Simulation summary

According to GGA-PBEsol, a neutral As-on-P antisite defect (site 4 of 5) in In3Al3P5As [Pmm2, No. 25] (24-site supercell, all Δμ = 0 relative to the elemental phases) has a formation energy E_f of 0.18 eV.
At the HSE06 hybrid DFT level, CaPd6Bi [P4/mmm, No. 123] shows a DOS within ~0.4 eV of EF of 0.270 states/eV per atom.
According to GGA-PBEsol, V2NiAu [P4/mmm, No. 123] has a DOS within ~0.4 eV of EF of 1.033 states/eV per atom.
At the r2SCAN+rVV10 level, Ba2IrO3 [Immm] shows a cell volume per atom of 17.2 Å^3/atom.
According to GFN1-xTB (tight binding), a neutral W-on-Se antisite (site 3 of 4) in Nb2WMoSe8 [P-6m2] (36-atom cell) has a DOS within ~0.4 eV of EF of 0.528 states/eV per atom.
According to HISS, a Fe3RhCo2(110) slab [P4/mmm, No. 123] (8.1 Å slab) has a DOS within ~0.2 eV of EF of 0.098 states/eV per atom, a DOS spin polarization near EF of 58.53 % and a largest on-site spin moment of 3.477 μ_B.
According to MS0, O substituting for S in ordered Cs1.5Rb0.5S [P-4m2, No. 115] (1 out of 16) (remark: doubtful: it includes the strain energy of another functional's geometry) has a substitution energy E_sub of 0.78 eV.
At the r2SCAN+SOC level, a KIrSe2(11-20) slab [R-3m, No. 166] (9.7 Å slab) (remark: doubtful: it includes the strain energy of another functional's geometry) shows an E_surf of 0.81 J/m².
According to PET-OMat-S (machine-learned potential), HfTa4C5 [I4/mmm] has an arithmetic mean of the Voigt and Reuss shear moduli of 185.5 GPa, a VRH-averaged elastic modulus E of 460.0 GPa, an elastic stiffness constant C11 of 531.1 GPa, an elastic stiffness constant C12 of 224.9 GPa, an elastic stiffness constant C13 of 125.9 GPa and an elastic stiffness constant C33 of 635.8 GPa. Experiment gives Ta0.8Hf0.2C (alloy, Fm-3m) a Young's modulus of 484 GPa (nanoindentation).
At the CAM-B3LYP level, Cl substituting for O (5-fold site) in lanthanum vanadite (LaVO3) [Pnma, No. 62] (1 out of 24) (remark: not the ground state) shows a calculated width of the largest electronic gap close to EF of 5.036 eV, a calculated energy gap between occupied and unoccupied states of 5.036 eV, a total spin magnetic moment of the cell of 17 μ_B and a largest on-site spin moment of 2.228 μ_B. When undoped LaVO3 (Pnma) is measured, the band gap is 1.1 eV (optical spectroscopy).
At the PET-OMat-S (machine-learned potential) level, Nb5In [P4/mmm, No. 123] shows a cell volume per atom of 19.0 Å^3/atom.
At the HSE06 hybrid DFT level, a neutral Mo-on-vanadium antisite defect (8-fold site) in V6Mo5Ir [Immm, No. 71] (24-site supercell) shows a DOS within ~0.4 eV of EF of 0.423 states/eV per atom.
According to SG4, a ZnSn4(110) slab [Ccce, No. 68] (11.3 Å slab) has a vacuum work function of 4.03 eV.
At the HSE06 hybrid DFT level, Li substituting for Mg in ordered Mg0.5Hg0.5Te [P3m1, No. 156] (1 out of 9) (remark: doubtful: it includes the strain energy of another functional's geometry) shows a substitution energy E_sub of 1.14 eV.
At the HSE06 hybrid DFT level, IrNiCu2 [P4mm, No. 99] shows a calculated band gap Eg of 0.00 eV.
According to r2SCAN meta-GGA, a Sr2PtNiO6(11-20) slab [R-3, No. 148] (5.6 Å slab) has a VBM depth below vacuum of 5.17 eV.
According to r2SCAN+D3(BJ), a neutral vacant S site (site 2 of 4) in TaMoS4 [R3m, No. 160] (24-site supercell) has a DOS within ~0.4 eV of EF of 0.200 states/eV per atom.
According to SOGGA11, In substituting for Cd in TlCdZrF7 [Cmcm, No. 63] (1 out of 4) has a total spin magnetic moment of the cell of 1 μ_B and a largest on-site spin moment of 0.598 μ_B.
According to rev-vdW-DF2, VSn2S4Se2 [C2/m] has a cell volume per atom of 22.3 Å^3/atom.
According to HSE06 hybrid DFT, Cd substituting for Sc in Y2ScAg [P4/mmm, No. 123] (1 out of 8) has a DOS within ~0.4 eV of EF of 0.996 states/eV per atom.
At the HSE06 hybrid DFT level, an Au5Zn2Al2(010) slab [C2/m, No. 12] (6.5 Å slab) shows a vacuum work function of 4.63 eV.
At the r2SCAN meta-GGA level, a Ni7Zn3(010) slab [C2/m, No. 12] (7.2 Å slab) (remark: doubtful) shows a vacuum work function of 4.73 eV.
At the DFT-LDA level, a Ca5Mg4Y(110) slab [P4/mmm, No. 123] (10.9 Å slab) shows a vacuum work function of 2.04 eV.
At the HSE06 hybrid DFT level, TiCo4Al5 [P4/mmm, No. 123] shows a DOS within ~0.4 eV of EF of 0.247 states/eV per atom.
According to r2SCAN meta-GGA, yttrium disulfide (YS2) [P21/c, No. 14] has a calculated band gap Eg of 0.69 eV.
At the r2SCAN meta-GGA level, the (110) surface of Pd3Te2 [Cmcm] (14.8 Å film) shows a DOS within ~0.2 eV of EF of 0.553 states/eV per atom.
According to optB88-vdW, Co2PtCu4Al3 [P3m1] has a DOS within ~0.4 eV of EF of 0.775 states/eV per atom, a DOS spin polarization near EF of -40.45 % and a largest on-site spin moment of 0.986 μ_B.
At the r2SCAN meta-GGA level, ordered MgSe0.125Te0.875 [Pmm2, No. 25] shows a calculated band gap Eg of 2.83 eV.
According to r2SCAN meta-GGA, a neutral vacant In site (4-fold site) in In4SnO8 [C2/m, No. 12] (26-site supercell) (remark: doubtful) has a largest on-site spin moment of 0.735 μ_B.
According to r2SCAN-L, Hf7PdN8 [Cm, No. 8] (dopants far apart) (remark: doubtful: it includes the strain energy of another functional's geometry) has an energy of the pair relative to the two isolated defects of -0.536 eV.
According to r2SCAN meta-GGA, nickel germanide (NiGe) [P4/nmm, No. 129] has an a-axis lattice constant of 3.292 Å and a unit-cell edge length c of 4.781 Å.
According to optPBE-vdW, a Pu2Pt(010) slab [Pnma, No. 62] (8.2 Å slab) (remark: doubtful: it includes the strain energy of another functional's geometry) has an E_surf of 1.09 J/m².